DFT results

We ran r2SCAN on cubic Rb2HfIrO6 (rubidium hafnium iridium oxide) (Fm-3m) and found that its B_0 is 175 GPa. When trigonal ScTi3Sb4 (scandium titanium antimonide) (P-3m1) is calculated with r2SCAN+rVV10, the ρ_calc is 6.18 g/cm^3, the formation energy with respect to competing phases is 9 meV/atom, the crystal binding energy relative to isolated atoms is 4.48 eV atom⁻¹ and the Fermi-level density of states is 0.53 per eV per atom. When the (210) surface of NbMoAs2 (P21/m) is calculated with r2SCAN, the specific surface energy is 1.42 J m⁻². We ran r2SCAN on KGaSiO4 (P31c) and found that its formation energy per atom is -2.56 eV atom⁻¹. When Tl3In2O5(OH)5 (Pmn21) (pH: 7) is calculated with a Pourbaix diagram (r2SCAN+rVV10, with tabulated energies of ions and oxides), the Pourbaix decomposition energy at pH 7 and 0 V is 0.33 eV atom⁻¹, the proportion of atoms other than O and H forming aqueous or gaseous species at 0 V and pH 7 is 60 % and the Pilling–Bedworth ratio for the O-containing solids formed at pH 7 and 0 V is 0.6. We ran r2SCAN on the (111) surface plane of orthorhombic GdRuO4 (gadolinium ruthenium oxide) (Pca21) (remark: may be polar) and found that its specific surface energy is 1.02 J m⁻². When monoclinic Y2RuO6 (yttrium ruthenium oxide) (P21/c) is calculated with r2SCAN, the volume is 12.4 Å³/atom. We ran HSEsol on cubic BCsFO4P (P213) and found that its formation energy per atom is -2.67 eV atom⁻¹. When orthorhombic-I zirconia is calculated with r2SCAN, the formation energy per atom is -3.73 eV atom⁻¹. As measured, ZrO2 (monoclinic, P21/c) has a formation enthalpy of -261.5 kcal/mol (298 K). When orthorhombic TaReB (tantalum rhenium boride) (Pmma) is calculated with the RPA on the bulk modulus (on r2SCAN's orbitals), the B_0 (RPA) is 324 GPa. We ran r2SCAN+U on tetragonal CoLiMn2O8Zn2 (P43212) and found that its formation energy per atom is -1.82 eV atom⁻¹. When monoclinic Bi2Fe2H2O7 (Cc) is calculated with r2SCANh, the calculated minimum direct band gap is 3.18 eV, the ρ_calc is 6.75 g/cm^3 and the formation energy with respect to competing phases is 83 meV/atom.